Computed values

- Ag₂Fe₃O₂F₇ (space group No. 46): r²SCAN+U magnetic moment per atom 0.0 μB per atom
- Fe2F7 (space group P21): r²SCAN+U magnetic moment per atom 0.0 μB per atom
- CrCoB (space group No. 69): PBE magnetic moment per atom 0.3 μB per atom
- KMgInSb₂ (space group No. 67): r²SCAN+rVV10 magnetic moment per atom 0.0 μB per atom
- spinel ZnCr₂S₄ (space group No. 227): r2SCAN magnetic moment per atom 0.9 μB per atom [observed: saturation moment per atom 0.8571 μB (single crystal, in a saturating field, 1.5 K, pulsed-field magnetisation)]
- CsCrI₃ (space group No. 15): r2SCAN magnetic moment per atom 0.0 μB per atom
- RbCuBr3 (space group Pm-3m): r²SCAN+rVV10 magnetic moment per atom 0.0 μB per atom
- TeSe₂ (space group No. 10): r²SCAN+D4 magnetic moment per atom 0.0 μB per atom
- RaBa2Lu2UO9 (space group P63/mmc): r2SCAN magnetic moment per atom 0.0 μB per atom
- NpRh₂Si₂ (space group No. 69): PBE magnetic moment per atom 0.0 μB per atom
- Mn₂Fe₃Ti₃O₁₂ (space group No. 1): r²SCAN+U magnetic moment per atom 0.7 μB per atom
- Mn₄FeIr (space group No. 65): r2SCAN magnetic moment per atom 0.0 μB per atom
- NaClO₂ (space group No. 15): PBE magnetic moment per atom 0.0 μB per atom
- LiAl(CN2)2 (space group R-3m): r2SCAN magnetic moment per atom 0.0 μB per atom
- 3R-Ta₂CS₂: PBE magnetic moment per atom 0.0 μB per atom
- HgWSe₂ (space group No. 187): r²SCAN+rVV10 magnetic moment per atom 0.0 μB per atom
- LiGdCu2Sb2 (space group P-3m1): r2SCAN (remark: the magnetic order is undecided) magnetic moment per atom 1.2 μB per atom
- Fe3GeTe2 (space group P63/mmc): PBE magnetic moment per atom 1.1 μB per atom [observed: saturation moment per atom 0.7391 μB (2 K, vibrating-sample magnetometry)]
- UCoAs₂ (space group No. 129): PBE magnetic moment per atom 0.0 μB per atom [observed: saturation moment per atom 0.45 μB]
- Nb5Si3C (space group P63/mcm): PBE magnetic moment per atom 0.0 μB per atom
- U₅Si₄ (space group No. 12): r2SCAN magnetic moment per atom 0.0 μB per atom
- Mn₆SiBC₂ (space group No. 51): r2SCAN magnetic moment per atom 1.5 μB per atom
- Na2CrO3 (space group C2/c): r²SCAN+U (remark: the magnetic order is undecided) magnetic moment per atom 0.0 μB per atom
- double perovskite Ca₂CrSbO₆: PBE magnetic moment per atom 0.3 μB per atom [observed: saturation moment per atom 0.236 μB (powder, 5 K, magnetometry)]